Computed values

Calculations on Fe2NbIn (space group #225) with r2SCAN+rVV10 yield a formation energy per atom of 0.02 eV/atom.

With DFT-r2SCAN, we obtain for CaMnTiN3 (space group #8) a cell volume per atom of 11.4 A^3/atom.

With DFT-r2SCAN, we obtain for MgNb2Si (space group #86) a formation energy per atom of -0.28 eV/atom.

Calculations on Mg3MnScN4 (space group #11) with DFT-HSE06 yield a cell volume per atom of 11.6 A^3/atom.

With r2SCAN+rVV10, we obtain for ScTaO3S (space group #2) a theoretical direct gap Eg^dir of 1.96 eV.

Calculations on niobium ditelluride (space group #194) with DFT-HSE06 yield a theoretical band-gap energy of 0.00 eV. In experiments on NbTe2 (C2/m), the band gap is 0 eV (a metal, no gap).

Calculations on TeS7 (space group P21) with r2SCAN+rVV10 yield a magnetization M of 0.00 μB/atom.

Calculations on Mg2Ga2PN5 (space group #44) with r2SCAN+rVV10 yield a cell volume per atom of 11.1 A^3/atom.

Calculations on the (010) face of lithium aluminium hydride (space group #30) with DFT-r2SCAN yield a γ_surf of 0.51 J m⁻².

With DFT-r2SCAN, we obtain for scandium monoboride (space group #47) a highest magnetic moment on any atom of 0.74 Bohr magnetons, a saturation magnetisation μ_0M_s of 0.00 T, an abs((N_↑ − N_↓)/(N_↑ + N_↓)) at EF of 0.00 % and an energy of the lowest non-ferromagnetic order relative to the ferromagnetic state of -9 meV per magnetic atom.

Calculations on Mg3O2(SeO3) (space group P21/c) with r2SCAN+rVV10 yield a formation energy per atom of -2.23 eV/atom.

Calculations on KAg3P (space group P63/mmc) with DFT-r2SCAN yield a formation energy per atom of 0.00 eV/atom.

With DFT-r2SCAN, we obtain for Ta4Si (space group #13) a crystallographic density Dx of 14.54 g/cm^3 and a formation energy with respect to competing phases of 57 meV atom⁻¹.

With DFT-r2SCAN, we obtain for Cu2MoO6 (space group #70) a cell volume per atom of 11.5 A^3/atom.

Calculations on ordered CuTe0.2S0.8 (space group #160) with r2SCAN+rVV10 yield a crystallographic density Dx of 5.25 g/cm^3, a formation energy with respect to competing phases of 29 meV atom⁻¹, an E_coh per atom of 3.77 eV/atom and a N(EF) of 0.42 per eV per atom.

With the learned potential PET-OMATPES, at its own relaxed structure and not DFT's, we obtain for LaVF7 (space group #2) an equilibrium volume predicted by a machine-learned interatomic potential of 13.35 A^3/atom, an E_f (MLIP energies, MLIP-relaxed geometries) of -3.716 eV/atom and a ML-potential decomposition energy (negative if stable, all structures relaxed with the same potential) of 3 meV atom⁻¹.

With r2SCAN+rVV10, we obtain for sinoite (disilicon dinitride oxide) a magnetization M of 0.00 μB/atom.

Calculations on ordered Cs0.75Rb0.25Au (space group #194) with DFT-r2SCAN yield a theoretical band-gap energy of 2.90 eV.

Calculations on Ac2Pd2O5 (space group #46) with DFT-r2SCAN yield a crystallographic density Dx of 9.11 g/cm^3 and an E_coh per atom of 5.40 eV/atom.

With r2SCAN+U, we obtain for SnV2O5 (space group C2/c) a theoretical band-gap energy of 1.19 eV.

Calculations on SrNb2O5 (space group #119) with DFT-r2SCAN yield a magnetization M of 0.00 μB/atom.

Calculations on RbBa3SrFe4TaO13 (space group P63mc) with DFT-r2SCAN yield a formation energy per atom of -2.48 eV/atom.

Calculations on ZnSnO (space group #156) with r2SCAN+rVV10 yield a formation energy per atom of -1.08 eV/atom.

Calculations on alpha-dibismuth trimolybdenum dodecaoxide with r2SCAN+rVV10 yield a bulk modulus B of 65 GPa.